Computed values

Experiment gives MnTe (P63/mmc) a volume of 25.25 Å³/atom (diffraction). Calculations on alpha-MnTe [P63/mmc] with LDA yield an average volume per atom of 21.5 A^3/atom.
With PET-MAD-S 1.6 (machine-learned potential), we obtain for monoclinic Nb1 O5 Ta1 [Pm] (under biaxial strain of +1% in the (001) plane) an average volume per atom of 14.0 A^3/atom.
Calculations on monoclinic Al4 Nb1 Ni2 Ta1 [Cm] (5 GPa) with RPBE yield an average volume per atom of 14.6 A^3/atom.
Calculations on monoclinic Mg2 O7 Sb2 [C2/m] with LAK yield an average volume per atom of 13.7 A^3/atom.
Calculations on tetragonal As1 Ba1 Cd1 F1 [P4/nmm] with CHGNet 0.3.0 (machine-learned potential) yield an average volume per atom of 24.6 A^3/atom.
Calculations on hexagonal Al1 C4 Si1 Zr6 [P-6m2] with GGA-PBEsol yield an average volume per atom of 15.2 A^3/atom.
With MACE-MPA-0+D3(BJ) (machine-learned potential), we obtain for Pb2HfZrO6 [I4mm] an average volume per atom of 14.6 A^3/atom.
Calculations on Zr4V4W3Re [C2/m] (+1% uniaxial strain along [100]) with PET-OMat-S (machine-learned potential) yield an average volume per atom of 17.6 A^3/atom.
With PET-OMAD-S (machine-learned potential), we obtain for rhombohedral C1 N4 Ti5 [R-3m] (under biaxial strain of -1% in the (0001) plane) an average volume per atom of 9.3 A^3/atom.
In the lab, unstrained Cd1 Ce1 Ni4 (F-43m) shows a volume of 14.72 Å³/atom (diffraction). Calculations on cubic Cd1 Ce1 Ni4 [F-43m] (+1.5% uniaxial deformation along [001]) with GGA-PBE yield an average volume per atom of 14.9 A^3/atom.
Calculations on trigonal Pt1 Se8 Sn1 V2 [P3m1] (under biaxial strain of +2% in the (0001) plane) with rev-vdW-DF2 yield an average volume per atom of 22.5 A^3/atom.
Calculations on trigonal Co1 Pt1 Ru1 Si6 [P3m1] with GGA-PBEsol yield an average volume per atom of 14.4 A^3/atom.
As measured, unstrained FeSe2 (Pnnm) has a volume of 16.48 Å³/atom (50 K, diffraction). Calculations on marcasite-type FeSe2 (+1.2% uniaxial deformation along [010]) with GGA-PBEsol (remark: doubtful) yield an average volume per atom of 16.1 A^3/atom.
In experiments on O4 Si1 Zr1 (I41/amd) at ambient pressure, the volume is 10.90 Å³/atom (diffraction). Calculations on orthorhombic O4 Si1 Zr1 [Cmmm] (6 GPa) with GGA-PBE yield an average volume per atom of 10.3 A^3/atom.
As measured, VN (Fm-3m) has a volume of 8.77 Å³/atom (diffraction). Calculations on WC-type VN [P-6m2] with GGA-PBE yield an average volume per atom of 8.6 A^3/atom.
With PBE+D3, we obtain for anti-Ruddlesden-Popper Sr4P2O an average volume per atom of 26.5 A^3/atom.
Calculations on monoclinic Be1 Ca1 O4 [P21/c] with GGA-PBEsol yield an average volume per atom of 9.3 A^3/atom.
Experimentally, PdTi (Pm-3m) has a volume of 16.08 Å³/atom (diffraction). With GGA-PBEsol, we obtain for B2 PdTi an average volume per atom of 15.4 A^3/atom.
With PET-OMat-S (machine-learned potential), we obtain for tetragonal Be1 Ca1 Pb2 Ti1 [P4/nmm] an average volume per atom of 23.8 A^3/atom.
Calculations on trigonal Cd3 Se2 Te4 Zn3 [P3m1] (+3% uniaxial deformation along [1-100]) with Stillinger-Weber (force field) yield an average volume per atom of 29.2 A^3/atom.
Calculations on hexagonal Mo1 N6 Nb5 [P-6m2] (under biaxial strain of -2% in the (0001) plane) with LDA yield an average volume per atom of 9.9 A^3/atom.
With TPSS, we obtain for orthorhombic S4 Se1 Sn5 [Immm] an average volume per atom of 25.1 A^3/atom.
With r²SCAN, we obtain for tetragonal Ni9 Sb1 Sn2 [I4/mmm] (+3% uniaxial deformation along [100]) an average volume per atom of 12.7 A^3/atom.
Experimentally, unstrained TiFe2Sn (Fm-3m) has a volume of 13.96 Å³/atom (diffraction). With LAK, we obtain for Heusler TiFe2Sn [Fm-3m] (-1% biaxial strain in the (001) plane) an average volume per atom of 13.8 A^3/atom.